DFT results

According to DFT (PBEsol), Pb8ZnPd [C222, No. 21] (+1.6% (010) biaxial strain) (remark: doubtful: the k-mesh, or the interpolation on it, may be too coarse) has a density of states within about 0.2 eV of the Fermi level of 0.505 states/eV per atom.
At the DFT (PBEsol) level, Co6MoAl [P4/mmm, No. 123] (remark: doubtful: it includes the strain energy of another functional's geometry) shows an energy of formation of -0.14 eV per atom.
According to rev-vdW-DF2, WZrSeTe3 [P3m1] has an energy of formation of -0.51 eV per atom.
According to HSE06+SOC, Al2AsSb [P3m1, No. 156] has a calculated smallest direct gap of 0.727 eV.
According to rev-vdW-DF2, TaC [F-43m, No. 216] has a volume of 13.9 Å³ per atom. In experiments on TaC (Fm-3m), the volume is 11.04 Å³/atom (diffraction).
According to DFT (r2SCAN), CuCaP [P63/mmc, No. 194] has a lattice constant a of 4.014 Å, a lattice constant c of 7.901 Å, a density of 4.054 g/cm³, a mean distance to the nearest neighbour of 2.560 Å, a shortest distance from Ca to its first shell of neighbours of 3.045 Å and a longest distance from Ca to its first shell of neighbours of 3.045 Å. Experimentally, CuCaP (P63/mmc) has a = 4.055 Å (X-ray diffraction).
According to DFT (r2SCAN), Sn2LuCsO6 [Amm2, No. 38] (under 1.5 GPa) has a mean electron mass of 0.22 electron masses.
According to PET-MAD-S 1.6 (machine-learned potential), Zn2CdTe3 [P3m1, No. 156] (+1% uniaxial strain parallel to [1-100]) has an energy relative to the unstrained cell of 0.546 meV/atom and a uniaxial stress, positive in tension of 0.557 GPa.
According to DFT (PBEsol), Ti2ZrPb3O9 [Cmmm, No. 65] (under 2.5 GPa) has a mean electron mass of 0.67 electron masses.
According to PET-OMat-S (machine-learned potential), NbTaV2O8 [C2/m, No. 12] (+1.5% (100) biaxial strain) has an energy relative to the unstrained cell of 4.188 meV/atom and a mean in-plane stress, positive in tension of 3.990 GPa.
At the DFT (PBEsol) level, Ir6Fe3GeSi2 [P-3m1, No. 164] (constrained to the Fe3Co6GeSi2 lattice) shows a calculated band gap of 0.00 eV.
According to DFT (PBEsol), In2Co3P2 [R-3m, No. 166] has an energy of formation of -0.17 eV per atom.
At the DFT-LDA level, B20 OsSi shows a calculated smallest direct gap of 0.553 eV. Measurements on OsSi (P213) find a band gap of 0.34 eV (direct).
According to SevenNet-0 (machine-learned potential), BaPb3 [Pm-3m] has a volume of 34.0 Å³ per atom.
At the DFT (PBE) level, Nb2MgO6 [P21/c, No. 14] (remark: doubtful: it includes the strain energy of another functional's geometry) shows an energy of formation of -2.67 eV per atom. In experiments on Nb2MgO6 (Pbcn), the formation enthalpy is -2576 kJ/mol (powder, DSC heat of reaction of MgO with Nb2O5).
At the DFT (PBEsol) level, InAl3N4 [Pm] shows a calculated band gap of 1.96 eV.
According to DFT (r2SCAN), Heusler InNi2Mg [Fm-3m, No. 225] ((001) in-plane biaxial strain of +1.5%, no out-of-plane cell relaxation) (remark: doubtful: it includes the strain energy of another functional's geometry) has an energy relative to the unstrained cell of 14.76 meV/atom.
At the CHGNet 0.3.0 (machine-learned potential) level, Nb6CP5 [P2/m, No. 10] (under 3 GPa) shows a volume of 15.4 Å³ per atom.
At the PET-OMAD-S+D3(BJ) (machine-learned potential) level, rhombohedral Bi2Se3 (+1.6% (0001) biaxial strain) shows an energy relative to the unstrained cell of 2.715 meV/atom and a mean in-plane stress, positive in tension of 0.997 GPa.
According to SevenNet-l3i5 (machine-learned potential), Sr2TiRuO6 [P4/mmm] (+3% uniaxial strain along [100]) has a volume of 12.5 Å³ per atom.
According to DFT (PBEsol), HfZrSn2Se8 [C2] (-1% biaxial strain in the (010) plane) has a volume of 29.9 Å³ per atom.
According to DFT (r2SCAN), SnCsI2Br [P4/mmm, No. 123] (+2.4% (001) biaxial strain) has a volume of 47.6 Å³ per atom.
According to revPBE, Al2Co3Ir3 [P-6m2, No. 187] has a net moment of 0.48 μB per atom.
At the DFT (PBEsol) level, Pb4SeSTe2 [P2/m] shows a bulk modulus of 50 GPa.
According to DFT (PBEsol), RuO2 [P42/mnm] (+2.4% biaxial strain in the (001) plane, other dimensions held) has a density of states within about 0.2 eV of the Fermi level of 0.639 states/eV per atom, an energy relative to the unstrained cell of 19.27 meV/atom and a mean in-plane stress, positive in tension of 12.35 GPa.
At the PET-MAD-S 1.6 (machine-learned potential) level, InAuPd2 [Fm-3m, No. 225] shows a volume of 16.7 Å³ per atom.
According to GW (G₀W₀@PBE), rock-salt AgI has a calculated band gap of 1.61 eV. As measured, AgI (wurtzite, P63mc) has a band gap of 2.8 eV (300 K).
At the DFT (r2SCAN) level, BaSnZr2O6 [Pmm2] (remark: doubtful: it includes the strain energy of another functional's geometry) shows an energy of formation of -3.14 eV per atom.
According to DFT (PBEsol), Ni3PbS4 [Pmmm, No. 47] has a volume of 18.4 Å³ per atom.
At the DFT (PBEsol) level, Ti2SrBaO6 [I4mm, No. 107] (+3.6% [100]/[001] shear strain) (remark: doubtful: the cells may differ in a second way, such as a distortion that only some of them made, so their differences needn't come from the stated change) shows a hole mass (harmonic mean over directions) of 1.210 m_e, an energy relative to the unstrained cell of 4.945 meV/atom and a shear stress of 3.850 GPa.
At the DFT (PBEsol) level, Pt3Ag [Cmmm] (-1% uniaxial strain along [001]) shows a lattice constant a of 5.568 Å, a lattice constant b of 8.032 Å, a lattice constant c of 2.719 Å, a density of 18.93 g/cm³, a mean distance to the nearest neighbour of 2.719 Å and a shortest distance from Pt to its first shell of neighbours of 2.719 Å.
At the DFT (PBEsol) level, NiPtCoSi6 [P3m1, No. 156] shows a calculated band gap of 0.00 eV.